First-principles data

Formula  Space group  Case  Method  Remark  Result  measured
CaV2O5  P21/m  Cl substituting for O (next to 3 V), 1 in 20  HSE06  -  calculated maximum bandgap in the neighbourhood of the Fermi energy 1.609 eV; calculated E_LUMO − E_HOMO 1.609 eV; net magnetic moment of the simulation cell (spin only) 1 μB; maximum site-projected spin moment 1.448 μB  -
trigonal In₂Al₄P₃As₃  P3m1  Sb_P (site 3 of 3), 1 in 12  HSE06  -  calculated maximum bandgap in the neighbourhood of the Fermi energy 1.577 eV; calculated E_LUMO − E_HOMO 1.577 eV  -
orthorhombic silicon dioxide (SiO₂)  Cmc2₁  -  TM  -  calculated maximum bandgap in the neighbourhood of the Fermi energy 5.495 eV; calculated E_LUMO − E_HOMO 5.495 eV  SiO2 (P3221): optical gap = 8.5 eV (the onset of absorption, not the exciton's peak, at 80 K, by optical absorption, on a single crystal)
orthorhombic InGa₃Al₂P₆  C222  -  HSE06  -  calculated maximum bandgap in the neighbourhood of the Fermi energy 2.270 eV; calculated E_LUMO − E_HOMO 2.270 eV  -
monoclinic Zn₃Al₂Zr₃N₈  Cm  -  HSE06  -  calculated maximum bandgap in the neighbourhood of the Fermi energy 2.814 eV; calculated E_LUMO − E_HOMO 2.814 eV  -
monoclinic lanthanum tantalate  P2₁/c  -  LDA  -  calculated maximum bandgap in the neighbourhood of the Fermi energy 3.378 eV; calculated E_LUMO − E_HOMO 3.378 eV  -
β-platinum(IV) oxide  Pnnm  V_Pt×, 24-atom cell  HSEsol  doubtful: the moment doesn't fit the electron count, so bands are partly filled on this k-mesh  calculated maximum bandgap in the neighbourhood of the Fermi energy 0.323 eV; calculated E_LUMO − E_HOMO 0.000 eV; net magnetic moment of the simulation cell (spin only) 3.246 μB; maximum site-projected spin moment 0.533 μB  PtO2 (P-3m1): band gap = 1.8 eV (nanostructure, quoted from Jin et al.)
In3Al4As7  Cm  -  HSE06  -  calculated maximum bandgap in the neighbourhood of the Fermi energy 1.464 eV; calculated E_LUMO − E_HOMO 1.464 eV  -
tetragonal iron trigallide (FeGa₃)  P4₂/mnm  -  r2SCAN  -  calculated maximum bandgap in the neighbourhood of the Fermi energy 0.548 eV; calculated E_LUMO − E_HOMO 0.548 eV  -
tetragonal cesium tetrachloroplatinate (Cs₂PtCl₄)  P4/mmm  -  HSE06  -  calculated maximum bandgap in the neighbourhood of the Fermi energy 3.631 eV; calculated E_LUMO − E_HOMO 3.631 eV  -
CaMn2SnO6  R3  -  HISS  -  calculated maximum bandgap in the neighbourhood of the Fermi energy 2.723 eV; calculated E_LUMO − E_HOMO 2.723 eV; maximum site-projected spin moment 4.367 μB  -
orthorhombic MgHgS₂  Pmc2₁  -  PBEsol+D3(BJ)  -  calculated maximum bandgap in the neighbourhood of the Fermi energy 1.335 eV; calculated E_LUMO − E_HOMO 1.335 eV  -
InGaTe3  P1  neutral Te vacancy (next to 2 Ga and 1 In), 30-atom cell  PBEsol+D3  -  calculated maximum bandgap in the neighbourhood of the Fermi energy 0.583 eV; calculated E_LUMO − E_HOMO 0.583 eV  -
monoclinic Cu₂Al₂SeTe₃  C2  -  LAK  -  calculated maximum bandgap in the neighbourhood of the Fermi energy 1.683 eV; calculated E_LUMO − E_HOMO 1.683 eV  -
monoclinic In₃Ga₂Al₃As₈  Cm  B_Al (site 1 of 3), 1 in 9  HSE06  -  calculated maximum bandgap in the neighbourhood of the Fermi energy 1.222 eV; calculated E_LUMO − E_HOMO 1.222 eV  -
tetragonal SrTiO3  I4/mcm  Zn substituting for Ti, 1 in 8  HSE06  -  calculated maximum bandgap in the neighbourhood of the Fermi energy 2.393 eV; calculated E_LUMO − E_HOMO 0.000 eV; net magnetic moment of the simulation cell (spin only) 2 μB; maximum site-projected spin moment 0.194 μB  undoped SrTiO3 (perovskite, I4/mcm): band gap = 3.26 eV (single crystal, 3 K, optical absorption)
orthorhombic Ca₂PtO₄  Cmmm  N_O (4-fold site), 1 in 16  Hartree-Fock  -  calculated maximum bandgap in the neighbourhood of the Fermi energy 11.78 eV; calculated E_LUMO − E_HOMO 11.78 eV  -
trigonal In₂Al₄N₅As  P3m1  -  revM06  doubtful  calculated maximum bandgap in the neighbourhood of the Fermi energy 0.456 eV; calculated E_LUMO − E_HOMO 0.456 eV  -
monoclinic monocalcium aluminate (CaAl₂O₄)  P2₁/m  C_O (site 2 of 4), 1 in 32  PBEsol  doubtful  calculated maximum bandgap in the neighbourhood of the Fermi energy 2.460 eV  -
monoclinic potassium triniobate (KNb₃O₈)  P2₁/m  Ta_Nb (4-fold site), 1 in 12  HSE06  -  calculated maximum bandgap in the neighbourhood of the Fermi energy 4.058 eV; calculated E_LUMO − E_HOMO 4.058 eV  undoped KNb3O8 (Cmcm): optical gap = 3.06 eV (solid-state synthesis, photocatalyst powder)
monoclinic InGa₂Al₃Sb₆  Cm  -  r2SCAN  -  calculated maximum bandgap in the neighbourhood of the Fermi energy 0.727 eV; calculated E_LUMO − E_HOMO 0.727 eV  -
beta-silver cadmium iodide  I4̄2m  V_Ag×, 35-atom cell  PBEsol  -  calculated maximum bandgap in the neighbourhood of the Fermi energy 1.811 eV; calculated E_LUMO − E_HOMO 0.000 eV  -
trigonal BaGaSnH  P3m1  -  r2SCAN  -  calculated maximum bandgap in the neighbourhood of the Fermi energy 0.567 eV; calculated E_LUMO − E_HOMO 0.567 eV  -
tetragonal Cu₂GaAlS₄  I4̄2m  -  DD-RSH-CAM  -  calculated maximum bandgap in the neighbourhood of the Fermi energy 2.837 eV; calculated E_LUMO − E_HOMO 2.837 eV  -